{"compound": "Pt6AlIn intermetallic", "space_group": "P4/mmm", "system": "P4/mmm ordered phase, 33% dissimilar pairs", "method": "SG4", "cell volume per atom [Å³ per atom]": 15.2}
{"compound": "NiAs-type niobium monosulfide", "system": "external pressure of 2.5 GPa", "method": "HSE12s", "cell volume per atom [Å³ per atom]": 15.0, "experimental value": "NbS (P63/mmc) at ambient pressure: volume = 15.42 Å³/atom (diffraction)"}
{"compound": "EuMgAl3 intermetallic", "space_group": "I-4m2", "method": "SevenNet-0 (machine-learned potential)", "cell volume per atom [Å³ per atom]": 22.6}
{"compound": "Ta5Bi intermetallic", "space_group": "Cmmm", "method": "DFT (r2SCAN)", "cell volume per atom [Å³ per atom]": 18.9}